Simulation summary

At the r²SCAN level, protoenstatite (MgSiO3) shows a B/G of 1.68, a longitudinal elastic wave velocity (v_l) of 8.21 km s⁻¹, a speed of sound (transverse waves) of 4.73 km s⁻¹, an average speed of sound of 5.26 km s⁻¹, a Debye temperature of 709 K and a minimum lattice thermal conductivity of 2.0 W/(m·K). When MgSiO3 (Pbca) is measured, the mean speed of sound is 5.376 km/s (measured elastic constants). When MgSiO3 (bridgmanite, Pnma) is measured, the longitudinal speed of sound is 10.94 km/s. When MgSiO3 (enstatite, Pbca) is measured, the Debye temperature is 719 K. When MgSiO3 (perovskite, Pnma) is measured, the transverse speed of sound is 6.49 km/s (298 K, ultrasonic).
At the r²SCAN level, Ni4IrPt3 (#12) (remark: metallic, and in good metals electrons carry most of the heat) shows a B/G of 2.29, a longitudinal elastic wave velocity (v_l) of 4.87 km s⁻¹, a speed of sound (transverse waves) of 2.56 km s⁻¹, an average speed of sound of 2.86 km s⁻¹, a Debye temperature of 363 K and a minimum lattice thermal conductivity of 1.0 W/(m·K).
At the r²SCAN+rVV10 level, KMnTe2 (I-4m2) (remark: metallic, and in good metals electrons carry most of the heat) shows a B/G of 2.92, a longitudinal elastic wave velocity (v_l) of 2.92 km s⁻¹, a speed of sound (transverse waves) of 1.42 km s⁻¹, an average speed of sound of 1.59 km s⁻¹, a Debye temperature of 148 K and a minimum lattice thermal conductivity of 0.31 W/(m·K).
According to r²SCAN, KErMo2O8 (#60) has a B/G of 2.02, a longitudinal elastic wave velocity (v_l) of 3.60 km s⁻¹, a speed of sound (transverse waves) of 1.97 km s⁻¹, an average speed of sound of 2.20 km s⁻¹, a Debye temperature of 263 K and a minimum lattice thermal conductivity of 0.68 W/(m·K).
At the r²SCAN+U level, Co2O3 (Pbcn) shows a B/G of 1.54, a longitudinal elastic wave velocity (v_l) of 8.83 km s⁻¹, a speed of sound (transverse waves) of 5.21 km s⁻¹, an average speed of sound of 5.77 km s⁻¹, a Debye temperature of 852 K and a minimum lattice thermal conductivity of 2.6 W/(m·K).
At the r²SCAN level, CaSnS3 (#148) shows a B/G of 2.46, a longitudinal elastic wave velocity (v_l) of 5.25 km s⁻¹, a speed of sound (transverse waves) of 2.70 km s⁻¹, an average speed of sound of 3.02 km s⁻¹, a Debye temperature of 312 K and a minimum lattice thermal conductivity of 0.71 W/(m·K).
At the r²SCAN level, Hf3VRh2 (#123) (remark: metallic, and in good metals electrons carry most of the heat) shows a B/G of 2.80, a longitudinal elastic wave velocity (v_l) of 4.34 km s⁻¹, a speed of sound (transverse waves) of 2.14 km s⁻¹, an average speed of sound of 2.40 km s⁻¹, a Debye temperature of 275 K and a minimum lattice thermal conductivity of 0.71 W/(m·K).
According to r²SCAN, La2Pd4GaGe3 (#115) (remark: metallic, and in good metals electrons carry most of the heat) has a B/G of 3.31, a longitudinal elastic wave velocity (v_l) of 4.38 km s⁻¹, a speed of sound (transverse waves) of 2.03 km s⁻¹, an average speed of sound of 2.29 km s⁻¹, a Debye temperature of 253 K and a minimum lattice thermal conductivity of 0.65 W/(m·K).